Simulation summary

rock-salt calcium sulfide in No. 225, external pressure of 3 GPa
functional: GW (G₀W₀@LDA)
calculated smallest direct gap: 4.894 eV
experiment: CaS (Fm-3m) at ambient pressure: smallest direct gap 5.3 eV

trigonal Al₂AsP in No. 156
functional: r2SCAN meta-GGA
calculated smallest direct gap: 2.449 eV

beta-cristobalite silica in No. 122
functional: mBJ
calculated smallest direct gap: 9.033 eV
experiment: SiO2 (P42/mnm): optical gap 8.75 eV (single crystal, 290 K, optical absorption threshold)

cadmium telluride, biaxially strained by +3% in the (001) plane
functional: B3LYP
calculated smallest direct gap: 1.623 eV
experiment: unstrained CdTe (F-43m): band gap 1.44 eV (298 K)

tetragonal PbTiSe₃ in No. 99
functional: r2SCAN meta-GGA
remark: doubtful: the gap is so narrow that the bands may be crossed or inverted
calculated smallest direct gap: 0.469 eV

aluminum arsenide, biaxially strained by +1% in the (111) plane
functional: B3LYP
calculated smallest direct gap: 3.201 eV
experiment: unstrained AlAs (F-43m): smallest direct gap 3.0 eV (298 K)

tetragonal CdZnSe₂ in No. 115
functional: GW (G₀W₀@PBE)
calculated smallest direct gap: 1.571 eV
experiment: CdZnSe2 (alloy, F-43m): band gap 2.1 eV (experimental value quoted from Adachi's 2009 compilation)

MgZnO2 in R-3m, +3% biaxial strain in the (0001) plane
functional: HSE06@PBE
calculated smallest direct gap: 4.345 eV
experiment: MgZnO2 (alloy, P63mc): band gap 4.5 eV (film)

antifluorite sodium selenide
functional: GW (G₀W₀@PBE)
calculated smallest direct gap: 3.641 eV

rhombohedral ScInN₂ in No. 166, biaxially strained by +1.2% in the (101̄0) plane
functional: DFT (PBEsol)
calculated smallest direct gap: 2.324 eV

perovskite potassium magnesium fluoride in No. 221, external pressure of 9 GPa
functional: HSE06@PBE
calculated smallest direct gap: 10.65 eV

w-boron nitride in No. 186
functional: GW (G₀W₀@PBEsol)
calculated smallest direct gap: 10.26 eV
experiment: BN (hexagonal (h-BN), P63/mmc): smallest direct gap 6.45 eV (film, doped, 300 K, photocurrent excitation spectroscopy)